crystal, symmetry, system, method, result, experiment
SiC, Cmmm, +0.8% biaxial strain in the (001) plane, SCAN+rVV10, cell volume per atom 14.6 A^3/atom, unstrained SiC (R3m): volume 10.35 Å³/atom (diffraction)
Sc6BiAs2Se3, "C2/m, monoclinic", -, BEEF-vdW, cell volume per atom 22.0 A^3/atom, -
silver lithium indium selenide AgLiIn2Se4, "I-4, tetragonal", -, r2SCAN, cell volume per atom 27.2 A^3/atom, -
intermetallic Ag5Pd, "R32, rhombohedral", -, r2SCAN, N(E) within ~0.2 eV of E_F 0.265 states/eV per atom, -
strontium molybdenum fluoride SrMoF6, "I4/m, tetragonal", [110] axis strained uniaxially by +2%, PBEsol, net magnetic moment μ 0.25 μB/atom, -
yttrium scandium gallium nitride YSc2GaN4, "Pmmm, orthorhombic", -, PET-OMAD-S (machine-learned potential), bulk modulus B 191 GPa, -
calcium zinc oxide Ca3ZnO4, "Cmmm, orthorhombic", -, MACE-MPA-0 (machine-learned potential), enthalpy of formation -2.64 eV/atom, -
CaZnIn5, P4/mmm, -, r2SCAN, lattice parameter along the a axis 4.859 Å; cell length c 7.406 Å; crystal density 6.455 g cm⁻³; average distance from each atom to its closest neighbor 2.981 Å, -
Mg2Sc2S2Se3, "P-3m1, trigonal", -, PET-OMat-S+D3(BJ) (machine-learned potential), enthalpy of formation -1.43 eV/atom, -
ordered Na0.5Li0.5Cl0.5Br0.5, "Pmm2, orthorhombic", -, HSE06, highest Γ-point phonon frequency of the simulation cell 317.4 cm⁻¹; enthalpy of mixing ΔH_mix from the P-4m2 end members Li2ClBr and Na2ClBr 11.53 meV atom⁻¹, -
ordered SiS0.5TeSe0.5, "Cm, monoclinic", -, LDA, electron band mass 0.44 mₑ, -
RbInPH, "P6_3mc, hexagonal", -, mBEEF, cell volume per atom 25.6 A^3/atom, -